Calculated properties

Zn2HgCd5S8 [P3m1, trigonal] | PBEsol | E_form: -0.61 eV atom⁻¹
Mo2N [P-31m, trigonal] | rSCAN (remark: doubtful: it includes the strain energy of another functional's geometry) | E_form: -0.37 eV atom⁻¹; vs expt.: Mo2N (I41/amd): formation enthalpy -81.9 kJ/mol, or -0.283 eV per atom (at 298 K, by combustion calorimetry)
AgLa2Y [P4/mmm] | PBEsol | E_form: -0.02 eV atom⁻¹
SnCdPbSe3 [P3m1, trigonal] | RPA@r²SCAN | E_form: -0.55 eV atom⁻¹
Pt5NiCr2 [I4/mmm, tetragonal] | PBEsol | E_form: -0.20 eV atom⁻¹
Au3Ge [Pm-3m, cubic] | rSCAN (remark: doubtful: it includes the strain energy of another functional's geometry) | E_form: 0.16 eV atom⁻¹
BaMgPd2Cd2 [P-3m1] | r2SCAN | E_form: -0.47 eV atom⁻¹
ordered Cs0.5Rb0.5O [Imm2, orthorhombic] | HSE06 | E_form: -1.00 eV atom⁻¹